Simulation summary

formula, space group, theory, result, measured
Sr4Zn2Sn3N8, P-3m1, r2SCAN+rVV10, bulk modulus K 141 GPa, -
V8O7F2, P-3m1, r2SCAN+rVV10, formation energy per atom -2.39 eV per atom, -
BeAl2C2, P63/mmc, DFT (PBE), modulus of rigidity 133.9 GPa; Young modulus 317 GPa, -
rhombohedral ZIS, R3m, HSEsol, calculated min. direct gap 1.11 eV; volumetric mass density 4.47 g/cm^3, "band gap = 2.86 eV (300 K, direct, allowed, optical), density = 4.38 g/cm³ ((III)a layered polytype)"
Ba6Zn5Al2Si7, P3m1, DFT (r2SCAN), average volume per atom 26.3 A^3/atom, -
RbNb2O4, Pmm2, DFT (r2SCAN), volumetric mass density 5.21 g/cm^3; energy relative to the most stable decomposition products 13 meV per atom; cohesive energy (E_coh) 6.14 eV per atom; DOS at the Fermi level 0.21 per eV per atom, -
NiAlO3, R3, hybrid DFT (HSE06), calculated min. direct gap 1.96 eV, -
La4Cu2S3, P-3m1, "r2SCAN, from the Fermi surface", average unscreened plasma frequency 3.35 eV, -
Cr3C2, Cmcm, DFT (PBE), average volume per atom 8.9 A^3/atom, Cr3C2 (Pnma): volume = 8.98 Å³/atom (diffraction)
full-Heusler Co2TaSn, -, DFT (r2SCAN), volumetric mass density 11.93 g/cm^3; energy relative to the most stable decomposition products 88 meV per atom; cohesive energy (E_coh) 5.27 eV per atom; DOS at the Fermi level 0.25 per eV per atom, -
LiCrVF6, P-31c, DFT (PBE), average volume per atom 11.2 A^3/atom, -
U2Mo, Fmmm, DFT (r2SCAN), largest atomic magnetic moment 0.12 μ_B; magnetic polarization J 0.00 T; magnitude of the spin polarisation of the Fermi-level density of states 0.0 %, -